Calculated properties

Formula; Space group; Functional; Longitudinal sound velocity vl (polycrystalline) [km s⁻¹]; S-wave velocity of the polycrystalline material [km s⁻¹]; ΘD (elastic) [K]; expt.
rocksalt LiCl; Fm-3m; PET-OMAD-S (machine-learned potential); 5.484; 3.283; 427.1; longitudinal speed of sound = 5.273 km/s (rock salt, 295 K, Hill average of single-crystal constants, ultrasonic pulse), transverse speed of sound = 3.058 km/s (298 K), Debye temperature = 422 K